Computed values

[PBE+D3(BJ)] Bi4S3Te3, sheet, +0.8% biaxial strain in its plane: ionization potential = 5.51 eV
[GGA-PBE] Fe (I4/mmm): density of states within about 0.4 eV of the Fermi level = 1.268 states/eV per atom, largest spin moment on one atom = 1.562 μB [lab value: Fe (fcc, Fm-3m): ordered moment 0.7 μB (for Fe, metastable fcc phase)]
[LDA] MnFe3Ge8 (C222), +2% uniaxial strain along [010]: density of states within about 0.4 eV of the Fermi level = 0.585 states/eV per atom, spin polarisation near the Fermi level = -18.86 %, largest spin moment on one atom = 1.177 μB, energy relative to the unstrained cell = 4.163 meV/atom, uniaxial stress, positive in tension = 4.965 GPa
[GW (G0W0 from PBE)] ZnF2 (Fm-3m): computed band gap = 6.19 eV [lab value: ZnF2 (P42/mnm): band gap 7.0 eV]
[GGA-PBE] CrMnSi2 (P21), +3% uniaxial strain along [010]: density of states within about 0.2 eV of the Fermi level = 0.806 states/eV per atom, spin polarisation near the Fermi level = 5.82 %, largest spin moment on one atom = 1.258 μB, energy relative to the unstrained cell = 9.470 meV/atom, uniaxial stress, positive in tension = 8.046 GPa
[r²SCAN] YNbCS (R3m), at 6 GPa: volume = 15.3 Å³/atom
[WC] ZrTiNb4N6 (C2): computed band gap = 0.00 eV
[PET-MAD-S 1.6 (machine-learned potential)] rock-salt SnTe (Fm-3m), -1% biaxial strain in the (110) plane: volume = 32.2 Å³/atom [lab value: unstrained SnTe (Fm-3m): volume 31.45 Å³/atom (diffraction)]
[GGA-PBE] AlCu (P-1), -1% uniaxial strain along [001]: volume = 14.1 Å³/atom [lab value: unstrained AlCu (C2/m): volume 14.03 Å³/atom (diffraction)]
[r2SCAN+rVV10] Pb2HfNbO6 (P4/mmm): formation energy = -2.48 eV/atom
[GW (G0W0 from PBE)] A-type Y2O3: computed band gap = 5.77 eV [lab value: Y2O3 (Ia-3): optical gap 5.61 eV (polycrystal, Tauc analysis of the UV absorption edge)]
[GGA-PBEsol] SnSiO4 (Imm2): density = 2.776 g/cm³, mean distance to the nearest neighbour = 1.696 Å, lattice constant a = 5.725 Å, lattice constant b = 9.063 Å, mean distance from the Sn site to its 4 nearest neighbours = 1.928 Å
[GGA-PBE] B1 ZnSe: mean Fermi velocity = 4.838 10⁵ m/s
[WC] SiGe (Pm), -1% uniaxial strain along [001]: computed band gap = 0.19 eV [lab value: Si0.5Ge0.5 (alloy, amorphous): optical gap 1.43 eV (film, hydrogenated a-Si,Ge:H, about 50 at.% Ge, magnetron sputtered, Tauc plot)]
[GGA-PBE] K2NiF4-type Sr2TiO4, at 15 GPa: lowest optical phonon at the zone centre (negative if imaginary) = 138.6 cm⁻¹
[GGA-PBEsol] MnFeCo3Ni3 (P4mm), -1% uniaxial strain along [110]: volume = 10.5 Å³/atom